| compound | space group | case | method | remark | result | measured |
|---|---|---|---|---|---|---|
| VPO$_5$ (vanadyl phosphate) | P4/nmm, tetragonal | - | r2SCAN | - | Voigt–Reuss–Hill shear modulus 43.75 GPa; E$_{Hill}$ 108.4 GPa; C$_{11}$ 259.2 GPa; C$_{12}$ 93.70 GPa; C$_{13}$ 30.15 GPa; C$_{33}$ 42.87 GPa | - |
| NiAgZn$_4$ | C2/m, monoclinic | - | PBEsol | - | average volume per atom 13.5 Å3/atom | - |
| Ca$_2$AgGa$_3$Al$_4$ | C222, orthorhombic | Si at the Ga position (SiGa) (4-fold site), sublattice concentration 1/9 | LDA | - | density of states within about 0.4 eV of the Fermi energy 0.273 states/eV per atom | - |
| eta-AuSn4 | Ccce | - | r2SCAN | - | average volume per atom 25.5 Å3/atom | AuSn4 (Aea2): volume = 24.84 Å³/atom (diffraction) |
| hexagonal Cs$_2$NaGaF$_6$ | - | Sr at the Cs position (SrCs) (19-fold site), sublattice concentration 1/8 | r2SCAN | doubtful: two programs disagree under PBEsol | highest spin magnetic moment among all atomic sites 0.223 Bohr magnetons | - |
| Sc$_4$BBi$_2$ | I4/mmm, tetragonal | (0 0 1) facet, 15.0-Å-thick slab | LDA | - | electron work function 2.99 eV | - |
| BaIr$_4$In$_6$ | - | (001) surface slab, approximately 10 Å thick, indexed in the ordered unit cell, with Mg on the outermost In sites | HSE06 | - | theoretical band-gap energy 0.00 eV | - |
| Cd$_3$SnTe$_4$ | I$\bar{4}$2m, tetragonal | neutral Cd on the Sn site (CdSn), cell size N$_{atoms}$ = 32 | HSE06 | - | theoretical max. energy gap near E$_F$ 0.963 eV; theoretical ε(lowest unoccupied) − ε(highest occupied) 0.963 eV | - |
| TiZn6 | R-3m | (0001) surface, 6.9 Å film | r2SCAN+rVV10 | - | density of states within about 0.2 eV of the Fermi energy 0.579 states/eV per atom | - |
| NiAs-type aluminum phosphide | P6$_3$/mmc, hexagonal | - | r2SCAN | - | length of lattice vector a 3.594 Å; c 5.698 Å; density 3.021 g cm⁻³; mean distance to the closest neighbouring atom 2.517 Å; shortest interatomic distance 2.517 Å | AlP (cubic, F-43m): density = 2.4 g/cm³ (300 K) |
| ZrSnS2Se2 | Cm | - | r2SCAN+D3(BJ) | - | E$_f$ -1.05 eV/atom | - |
| A15 V$_3$Ge | Pm$\bar{3}$n, cubic | neutral vacancy on the Ge sublattice (v$_\text{Ge}$), V-rich environment, 32 atoms per supercell | PET-OMAD-S (machine-learned potential) | - | defect formation enthalpy ΔH$_f$ 2.86 eV | - |
| Au2AgZn | R-3m | - | LDA | doubtful: it includes the strain energy of another functional's geometry | E$_f$ -0.08 eV/atom | - |
| CsY$_2$F$_7$ | Cmmm, orthorhombic | neutral vacancy on the F sublattice (VF) (site 3 of 3), cell size N$_{atoms}$ = 40 | r2SCANh | - | theoretical max. energy gap near E$_F$ 6.251 eV; theoretical ε(lowest unoccupied) − ε(highest occupied) 1.792 eV; total magnetic moment per cell 1 Bohr magnetons; highest spin magnetic moment among all atomic sites 0.064 Bohr magnetons | - |
| Cd$_4$HgSTe$_4$ | R3m, rhombohedral | - | HSE06 | - | theoretical max. energy gap near E$_F$ 0.731 eV; theoretical ε(lowest unoccupied) − ε(highest occupied) 0.731 eV | - |
| Mg$_3$Zn$_3$S$_4$Se$_2$ | Cm, monoclinic | Al at the Zn position (AlZn) (site 1 of 3), 16.7% Al substitution | HSE06 | doubtful: the k-mesh, or the interpolation on it, may be too coarse | theoretical max. energy gap near E$_F$ 3.263 eV | - |
| ScTiTaO6 | P42nm | (100) surface, 4.7 Å film | SevenNet-0+D3(BJ) (machine-learned potential) | - | E$_{surf}$ 1.14 J/m^2 | - |
| Al$_2$PAs | I$\bar{4}$2d, tetragonal | - | HSE06 | - | average volume per atom 21.6 Å3/atom | - |
| Ga$_3$AlP$_4$ | I2$_1$2$_1$2$_1$, orthorhombic | neutral vacancy on the P sublattice (VP) (next to 4 Ga), cell size N$_{atoms}$ = 32 | PBEsol | doubtful: the moment doesn't fit the electron count, so bands are partly filled on this k-mesh | total magnetic moment per cell 0.645 Bohr magnetons; highest spin magnetic moment among all atomic sites 0.056 Bohr magnetons | - |
| BaCa2Mg | C2/m | Cs substituting for Ba, 1 in 8 | PBEsol | - | substitution energy E$_{sub}$ 1.09 eV | - |
| CuGaTe$_2$ (copper gallium telluride) | P3m1, trigonal | - | PBEsol | - | density of states within about 0.4 eV of the Fermi energy 0.254 states/eV per atom; Voigt–Reuss–Hill shear modulus 17.59 GPa; E$_{Hill}$ 47.56 GPa; C$_{11}$ 75.26 GPa; C$_{12}$ 50.23 GPa; C$_{13}$ 30.99 GPa | CuGaTe2 (chalcopyrite, I-42d): Young's modulus = 60.4 GPa (ultrasound) |
| Ga$_3$AlP$_3$Sb | Amm2, orthorhombic | neutral Al on the P site (AlP) (next to 4 Ga), 32-atom simulation cell, with respect to the elemental phases | PBEsol | - | defect formation enthalpy ΔH$_f$ 2.12 eV | - |
| Ga$_4$Al$_2$BP$_7$ | R3m, rhombohedral | neutral vacancy on the Ga sublattice (VGa) (site 3 of 4), cell size N$_{atoms}$ = 56 | r2SCAN | - | mean outward displacement of first-shell atoms from the defect site -0.075 Å; maximum atomic displacement in the host lattice 0.108 Å | - |
| In$_3$GaTeSe$_3$ | Pm, monoclinic | - | rev-vdW-DF2 | - | average volume per atom 30.3 Å3/atom | - |
| ZrNbCAs | P$\bar{3}$m1, trigonal | (11$\bar{2}$0) facet, 8.4-Å-thick slab | HSE06 | - | density of states within about 0.2 eV of the Fermi energy 0.197 states/eV per atom | - |
| SnGe$_7$ | Imm2, orthorhombic | neutral vacancy on the Ge sublattice (VGe) (site 5 of 7), cell size N$_{atoms}$ = 32 | r2SCAN | - | mean outward displacement of first-shell atoms from the defect site -0.479 Å; maximum atomic displacement in the host lattice 1.796 Å | - |
| CuBiS$_2$ | R$\bar{3}$m, rhombohedral | (11$\bar{2}$0) facet, 4.2-Å-thick slab | HSE06 | - | mean distance to the closest neighbouring atom 2.246 Å; distance between the top and bottom atomic planes of the slab 1.701 Å; shortest interatomic distance 2.150 Å | - |
| TiNb$_5$Ni$_6$ | Immm, orthorhombic | - | r2SCAN | - | density of states within about 0.4 eV of the Fermi energy 0.959 states/eV per atom | - |
| Sc2Co2Si | C2/c | (100) surface, 12.7 Å film | TASK | - | theoretical band-gap energy 0.00 eV | - |
| stannite-type Cu$_2$ZnSiTe$_4$ | - | Ru at the Zn position (RuZn), sublattice concentration 1/5 | vdW-DF2 | - | total magnetic moment per cell 1.999 Bohr magnetons; highest spin magnetic moment among all atomic sites 1.049 Bohr magnetons | - |
| KNaZn$_3$O$_4$ | Cm, monoclinic | neutral vacancy on the Zn sublattice (VZn) (site 3 of 3), cell size N$_{atoms}$ = 27 | r2SCAN | - | theoretical max. energy gap near E$_F$ 1.819 eV; theoretical ε(lowest unoccupied) − ε(highest occupied) 0.000 eV | - |
| MgCd$_3$Te$_4$ | Cm, monoclinic | - | HSE06 | - | E$_f$ -0.71 eV/atom | - |